First-principles data

LaInF$_6$ (space group Fm-3m) by SevenNet-l3i5 (machine-learned potential) → volume 22 Å³/atom
MgCdPt$_2$In$_2$ (space group P-4m2), biaxial ε$_∥$ = +2%, (001) plane by PET-OMAD-S (machine-learned potential) → volume 21 Å³/atom
Ba2CdWO6 (space group I4/m), P = 2 GPa by SevenNet-l3i5 (machine-learned potential) → volume 15 Å³/atom
Ca2NiPtGa (space group Cm) by r2SCAN-L → volume 20 Å³/atom
Cs$_2$SrSn$_2$Se$_4$ (space group C2/m) by r2SCAN → volume 36 Å³/atom
La$_3$O$_4$Br (space group P4/mmm) by optB86b-vdW → volume 20 Å³/atom
CaPt$_3$Al$_2$ (space group P6/mmm) by r2SCAN → volume 18 Å³/atom
CrAl$_4$ (space group Im-3m) by r2SCAN → volume 18 Å³/atom
CaAgP (space group P6$_3$/mmc) by PBEsol → volume 20 Å³/atom; vs measured: CaAgP (P-62m): volume 19.93 Å³/atom (diffraction)
V2Co3Ni (space group Cmmm), at 5 GPa by PET-OMat-S (machine-learned potential) → volume 11 Å³/atom
wurtzite ZnO (space group P63mc), +1% uniaxial strain along [11-20] by PBEsol → volume 12 Å³/atom; vs measured: unstrained ZnO (P63mc): volume 11.90 Å³/atom (293 K, diffraction)
CaAgAuIn (space group F-43m) by GAM → volume 23 Å³/atom
Sc$_6$Sb$_2$PS$_3$ (space group C2/m) by PET-OMAD-S (machine-learned potential) → volume 20 Å³/atom
Sb2SSeTe (space group P21/m), +2% biaxial strain in the (010) plane by HSE06+D3(BJ) → volume 28 Å³/atom
In$_3$Al$_2$P$_4$As (space group R3m) by GFN1-xTB (tight binding) → volume 24 Å³/atom
CaPt2GaGe (space group I4mm) by optB86b-vdW → volume 19 Å³/atom
CrSe$_2$ (chromium diselenide) (space group Pa-3) by TM → volume 18 Å³/atom
Ga$_2$AlN$_3$ (space group I-4m2), biaxial ε$_∥$ = -1.5%, (110) plane by r2SCAN → volume 11 Å³/atom
Ca$_2$MgNAs (space group P4/mmm) by WC → volume 19 Å³/atom
Cd$_4$MgZnSe$_5$Te (space group Cm) by N12 → volume 28 Å³/atom
NbZr$_2$TiN$_4$ (space group Pmm2) by rev-vdW-DF2 → volume 11 Å³/atom
Li$_2$YSbSe$_4$ (space group P2/m) by LDA → volume 22 Å³/atom
Ba$_2$Sb (space group I4/mmm), [110] axis strained uniaxially by -0.5% by r2SCAN → volume 43 Å³/atom
A15 Fe (space group Pm-3n), +1.2% biaxial strain in the (001) plane by MEAM (force field) → volume 12 Å³/atom; vs measured: unstrained Fe (Im-3m): volume 11.84 Å³/atom (diffraction)
Ta$_2$CrCo (space group I4/mmm) by r2SCAN → volume 14 Å³/atom
MgZr$_3$ (space group Pmm2) by r2SCAN+SOC → volume 23 Å³/atom
Zr$_2$Al (space group I4/mcm) by r2SCAN → volume 21 Å³/atom
Nb$_4$N$_2$PAs (space group P-6m2) by r2SCAN → volume 14 Å³/atom
V5Pt (space group Cmmm) by r2SCAN+rVV10 → volume 13 Å³/atom
GaAl$_3$SbAs$_3$ (space group R3m) by HSE06 → volume 24 Å³/atom
Ba$_2$AgAu$_4$Bi$_3$ (space group P-4m2) by PBEsol+D3(BJ) → volume 26 Å³/atom
BaTaO$_3$ (space group P4/mmm) by HISS+SOC → volume 13 Å³/atom